At the r2SCAN+D4 level, paraguanajuatite (bismuth selenide) shows an average volume per atom of 29.4 Å³ per atom. When it is measured, the volume is 28.38 Å³/atom (diffraction).
According to a calculation of effective masses (r2SCAN on HSE06's structure, without spin-orbit coupling), hexagonal YAuO<sub>2</sub> [P6<sub>3</sub>/mmc, no. 194] has an average hole effective mass of 1.23 m0, a m*<sub>DOS</sub>,e of 1.12 m0, an effective electron mass m<sub>n</sub>* in the direction of lowest mass of 0.39 m0, a m*<sub>e</sub> along the heaviest axis of 0.87 m0, a vertical energy gap from the conduction band edge to the next band up of 0.64 eV and a m*<sub>DOS</sub>,h of 9.48 m0.
At the r2SCAN+rVV10 level, monoclinic NbS<sub>2</sub>Cl<sub>2</sub> [C2/c, no. 15] shows an average volume per atom of 22.2 Å³ per atom. In experiments on NbS2Cl2 (C2/m), the volume is 21.90 Å³/atom (diffraction).
According to a calculation of effective masses (r2SCAN on HSE06's structure, without spin-orbit coupling), rhombohedral InGeTe<sub>3</sub> [R-3, no. 148] has a minimum eigenvalue of the hole effective-mass tensor of 0.534 m0, a maximum eigenvalue of the hole effective-mass tensor of 9.338 m0, an energy separation to the next band at the valence band maximum of 0.19 eV and a heavier-carrier mean m* of 0.78 m0.